Calculated properties

ZrCuGeAs in P4/nmm by r²SCAN+rVV10 → DOS within ~0.4 eV of EF 0.155 states/eV per atom
Zr6CoAs2 in P31m by DFT (PBEsol) → DOS within ~0.4 eV of EF 0.837 states/eV per atom
L12 AuCu3 in Pm-3m, Rh substituting for Cu, 16.7% Rh by TM → DOS within ~0.4 eV of EF 0.452 states/eV per atom
intermetallic Zr4PtCu in P4/mmm, neutral vacancy on the copper sublattice (V_Cu), simulation box of 24 atoms by HSE06 hybrid DFT → DOS within ~0.4 eV of EF 0.561 states/eV per atom
intermetallic ZrFe2Zn20 in Fd-3m by HSE06 hybrid DFT → DOS within ~0.4 eV of EF 0.251 states/eV per atom
intermetallic NbPtCu in P-6m2, neutral vacancy on the platinum sublattice (V_Pt), simulation box of 36 atoms by r2SCAN meta-GGA → DOS within ~0.4 eV of EF 0.525 states/eV per atom
MgMnIn4S8 (magnesium manganese indium sulfide) in R3m, tin dopant on an indium site (Sn_In) (4-fold site), 1 in every 8 substituted by DFT (PBEsol) (remark: not the ground state) → DOS within ~0.4 eV of EF 0.145 states/eV per atom, spin polarization P close to the Fermi level 22.24 %, net spin magnetic moment per cell 8.922 Bohr magnetons, max. atomic spin moment ms 4.246 Bohr magnetons
Mn2Cr3WB8 (manganese chromium tungsten boride) in C2 by r2SCAN meta-GGA → DOS within ~0.4 eV of EF 0.472 states/eV per atom, spin polarization P close to the Fermi level 18.17 %, max. atomic spin moment ms 2.485 Bohr magnetons
ordered Sr0.5Ca0.5F in R-3m by HISS (remark: doubtful: the average over energy may be far from the value at the Fermi level itself, and can even change the other way) → DOS within ~0.4 eV of EF 0.220 states/eV per atom
intermetallic TiCuAl5 in R3m, manganese dopant on a titanium site (Mn_Ti), 1 in every 4 substituted by DFT (PBEsol) → DOS within ~0.4 eV of EF 0.577 states/eV per atom, spin polarization P close to the Fermi level -4.96 %, net spin magnetic moment per cell 0.829 Bohr magnetons, max. atomic spin moment ms 2.201 Bohr magnetons
Y7Pt2Se2 (yttrium platinum selenide) in Imm2, neutral vacancy on the platinum sublattice (V_Pt), simulation box of 33 atoms by OFR2 → DOS within ~0.4 eV of EF 0.880 states/eV per atom
Zr4InN (zirconium indium nitride) in P2/m, neutral interstitial zirconium (Zr_i), simulation box of 24 atoms by r2SCAN meta-GGA (remark: doubtful: the average over energy may be far from the value at the Fermi level itself, and can even change the other way) → DOS within ~0.4 eV of EF 0.702 states/eV per atom
TaNb7AsP7 in P2, neutral Ta-on-Nb antisite (site 1 of 5), 32-atom cell by DFT (PBEsol) → DOS within ~0.4 eV of EF 0.243 states/eV per atom
intermetallic Ti2NbAl9 in C2/m by DFT (PBEsol) → DOS within ~0.4 eV of EF 0.358 states/eV per atom
Ca2AgZn4Ge3 (calcium silver zinc germanide) in P-4m2, neutral vacancy on the calcium sublattice (V_Ca), simulation box of 30 atoms by BEEF-vdW → DOS within ~0.4 eV of EF 0.303 states/eV per atom
intermetallic Nb3Mo3AgAl in R3, neutral niobium-on-silver antisite defect (Nb_Ag), simulation box of 32 atoms by r²SCAN+SOC → DOS within ~0.4 eV of EF 0.948 states/eV per atom
L12 CrPt3 in Pm-3m by r²SCAN+rVV10 → DOS within ~0.4 eV of EF 1.080 states/eV per atom, spin polarization P close to the Fermi level 50.89 %, max. atomic spin moment ms 3.106 Bohr magnetons [experimental value: ordered moment 2.88 μB (for Cr, polarized neutron diffraction)]
Sr2Pd4As3 (strontium palladium arsenide) in I-4m2, cobalt dopant on a palladium site (Co_Pd) (3-fold site), 1 in every 20 substituted by DFT (PBEsol) → DOS within ~0.4 eV of EF 0.458 states/eV per atom
ordered TaSe0.25S2.75 in Pm by rev-vdW-DF2 → DOS within ~0.4 eV of EF 0.178 states/eV per atom
Ni5Si (nickel silicide) in Cmmm, neutral vacancy on the nickel sublattice (V_Ni) (site 2 of 3), simulation box of 36 atoms by HSE06 hybrid DFT → DOS within ~0.4 eV of EF 0.251 states/eV per atom, spin polarization P close to the Fermi level 3.38 %, max. atomic spin moment ms 0.797 Bohr magnetons
NbMoS2Se2 in P-6m2, neutral vacancy on the selenium sublattice (V_Se), simulation box of 24 atoms by r²SCAN+rVV10 (remark: doubtful: the cells may differ in a second way, such as a distortion that only some of them made, so their differences needn't come from the stated change) → DOS within ~0.4 eV of EF 0.456 states/eV per atom
intermetallic YNi2Al3 in P6/mmm by DFT (PBEsol) → DOS within ~0.4 eV of EF 0.463 states/eV per atom
TiW6 in R-3m, neutral Ti vacancy, 28-atom cell by r²SCAN+SOC → DOS within ~0.4 eV of EF 0.522 states/eV per atom
intermetallic Ti5Cu3Al2 in P3m1, neutral aluminum-on-copper antisite defect (Al_Cu) (site 2 of 3), simulation box of 40 atoms by r²SCAN+D3(BJ) → DOS within ~0.4 eV of EF 0.754 states/eV per atom
Hf2CuAs4 in P-4m2 by SOGGA → DOS within ~0.4 eV of EF 0.238 states/eV per atom
intermetallic LuY2Co9 in R-3m by r2SCAN meta-GGA → DOS within ~0.4 eV of EF 0.888 states/eV per atom, spin polarization P close to the Fermi level -57.94 %, max. atomic spin moment ms 1.771 Bohr magnetons
Ca2YCu2 in P4/mbm by r²SCAN+D3(BJ)-ATM → DOS within ~0.4 eV of EF 0.680 states/eV per atom
intermetallic Ag3Au5Sn in Imm2 by MS-B86bl → DOS within ~0.4 eV of EF 0.282 states/eV per atom
intermetallic Ni3In in P63/mmc, silicon dopant on an indium site (Si_In), 1 in every 6 substituted by HSE06 hybrid DFT → DOS within ~0.4 eV of EF 0.331 states/eV per atom, spin polarization P close to the Fermi level -23.98 %, max. atomic spin moment ms 0.682 Bohr magnetons
ordered Sr0.25Ca0.75Ag in Pmm2, zinc dopant on a silver site (Zn_Ag) (next to 2 Ag, 6 Ca and 1 Sr), 1 in every 16 substituted by DFT (PBEsol) → DOS within ~0.4 eV of EF 0.569 states/eV per atom
In4NAs3 in Amm2, neutral As vacancy (site 2 of 2), 32-atom cell by SOGGA → DOS within ~0.4 eV of EF 0.131 states/eV per atom
intermetallic MgGa in P-1, cadmium dopant on a gallium site (Cd_Ga), 1 in every 16 substituted by DFT-LDA → DOS within ~0.4 eV of EF 0.325 states/eV per atom